{"compound": "AgPd7O12", "space_group": "P2/m", "method": "DFT-r2SCAN", "largest atomic magnetic moment [Bohr magnetons]": 0.37, "μ_0M_s [T]": 0.01, "absolute value of the spin polarization at EF [%]": 40}
{"compound": "K6FeW2O12", "space_group": "C2/m", "method": "r2SCANh", "largest atomic magnetic moment [Bohr magnetons]": 1.37, "μ_0M_s [T]": 0.00, "lowest energy among non-FM spin configurations, referenced to FM [meV per magnetic atom]": -2}
{"compound": "Y3OsO7", "space_group": "Cmcm", "method": "DFT-r2SCAN", "largest atomic magnetic moment [Bohr magnetons]": 1.37, "μ_0M_s [T]": 0.00, "lowest energy among non-FM spin configurations, referenced to FM [meV per magnetic atom]": -43}
{"compound": "Li31MnO8SCl15", "space_group": "P4mm", "method": "DFT-r2SCAN", "remark": "the magnetic order is undecided", "largest atomic magnetic moment [Bohr magnetons]": 3.92, "μ_0M_s [T]": 0.08, "lowest energy among non-FM spin configurations, referenced to FM [meV per magnetic atom]": -1}
{"compound": "TiMnSi4", "space_group": "F222", "method": "DFT-r2SCAN", "largest atomic magnetic moment [Bohr magnetons]": 1.83, "μ_0M_s [T]": 0.00, "absolute value of the spin polarization at EF [%]": 0.00, "lowest energy among non-FM spin configurations, referenced to FM [meV per magnetic atom]": -9}
{"compound": "FeCoP", "space_group": "P-62m", "method": "DFT-r2SCAN", "remark": "the magnetic order is undecided", "largest atomic magnetic moment [Bohr magnetons]": 2.24, "μ_0M_s [T]": 0.80, "absolute value of the spin polarization at EF [%]": 54, "lowest energy among non-FM spin configurations, referenced to FM [meV per magnetic atom]": 4}
{"compound": "Ba4Mo3O10", "space_group": "I4/mmm", "method": "DFT-r2SCAN", "largest atomic magnetic moment [Bohr magnetons]": 0.90, "μ_0M_s [T]": 0.00, "absolute value of the spin polarization at EF [%]": 0.00}
{"compound": "Nd2Mn2O7", "space_group": "Fd-3m", "method": "DFT-r2SCAN", "remark": "4f moments left out", "largest atomic magnetic moment [Bohr magnetons]": 2.62, "μ_0M_s [T]": 0.53, "lowest energy among non-FM spin configurations, referenced to FM [meV per magnetic atom]": 1}
{"compound": "GdVO4", "space_group": "I41/a", "method": "DFT-r2SCAN", "largest atomic magnetic moment [Bohr magnetons]": 6.89, "μ_0M_s [T]": 0.00, "lowest energy among non-FM spin configurations, referenced to FM [meV per magnetic atom]": -1}
{"compound": "hexagonal Ni3In", "method": "DFT-r2SCAN", "largest atomic magnetic moment [Bohr magnetons]": 0.43, "μ_0M_s [T]": 0.00, "absolute value of the spin polarization at EF [%]": 0.00, "lowest energy among non-FM spin configurations, referenced to FM [meV per magnetic atom]": -5}
{"compound": "LaMnSi", "space_group": "P4/nmm", "method": "DFT-r2SCAN", "largest atomic magnetic moment [Bohr magnetons]": 3.64, "lowest energy among non-FM spin configurations, referenced to FM [meV per magnetic atom]": -146, "lab value": "ordered moment 3.27 μB (for Mn, at 1.4 K, by neutron diffraction, on a polycrystal)"}
{"compound": "PtVO4", "space_group": "I41md", "method": "r2SCAN+rVV10", "largest atomic magnetic moment [Bohr magnetons]": 0.83, "μ_0M_s [T]": 0.00, "lowest energy among non-FM spin configurations, referenced to FM [meV per magnetic atom]": -7}
{"compound": "VMo3O8", "space_group": "P1", "method": "DFT-r2SCAN", "largest atomic magnetic moment [Bohr magnetons]": 1.31, "μ_0M_s [T]": 0.00, "absolute value of the spin polarization at EF [%]": 0.00, "lowest energy among non-FM spin configurations, referenced to FM [meV per magnetic atom]": -48}
{"compound": "ZnNbF6", "space_group": "R-3", "method": "r2SCANh", "remark": "the magnetic order is undecided", "largest atomic magnetic moment [Bohr magnetons]": 0.48, "μ_0M_s [T]": 0.00, "lowest energy among non-FM spin configurations, referenced to FM [meV per magnetic atom]": 0.0}
{"compound": "GdGa18B5N24", "space_group": "P1", "method": "DFT-r2SCAN", "remark": "the magnetic order is undecided", "largest atomic magnetic moment [Bohr magnetons]": 6.82, "μ_0M_s [T]": 0.16, "lowest energy among non-FM spin configurations, referenced to FM [meV per magnetic atom]": 0.0}
{"compound": "TlNb2O5", "space_group": "Pnma", "method": "DFT-r2SCAN", "largest atomic magnetic moment [Bohr magnetons]": 0.20, "μ_0M_s [T]": 0.00, "lowest energy among non-FM spin configurations, referenced to FM [meV per magnetic atom]": -16}